[HSE] tetragonal perovskite barium titanium oxide: calculated E_gap = 3.2 eV; vs experiment: band gap = 3.55 eV (polycrystal, optical band gap)
[HSE] AsScSe2Te, nanosheet, on the lattice of ScSbSe2Te (remark: doubtful: the step to a band edge, which was taken from another method's bands, may not hold here): calculated E_gap = 1.6 eV
[r2SCAN+rVV10] 1T-stannic selenide: calculated E_gap = 0.9 eV; vs experiment: band gap = 1.02 eV
[HSE06@PBE] matlockite-type BaBrF: calculated E_gap = 6.0 eV; vs experiment: optical gap = 7.6 eV (excitation spectrum threshold)
[PBE0@PBE] GeSnO2 in P4mm: calculated E_gap = 2.0 eV
[r²SCAN] AlGa2P4Ti in Pm, monoclinic: calculated E_gap = 0.0 eV
[HSE06@PBE] AlB2N2P in Cm, monoclinic: calculated E_gap = 1.6 eV
[revTPSS] Ru5TiW4 in P4/mmm, tetragonal: calculated E_gap = 0.0 eV
[BLYP] InGaZnO4 in R3m: calculated E_gap = 1.0 eV; vs experiment: InGaZnO4 (R-3m): band gap = 3.5 eV (single crystal)
[PBE0] ordered In0.5Ga0.5S in P-6m2, hexagonal: calculated E_gap = 2.6 eV
[HSE06@PBE] HfZrO4 in P-4m2, -2% biaxial strain in the (001) plane: calculated E_gap = 6.3 eV
[HSE] half-Heusler BiNiY in F-43m, cubic, +3% biaxial strain in the (001) plane, other dimensions held: calculated E_gap = 0.2 eV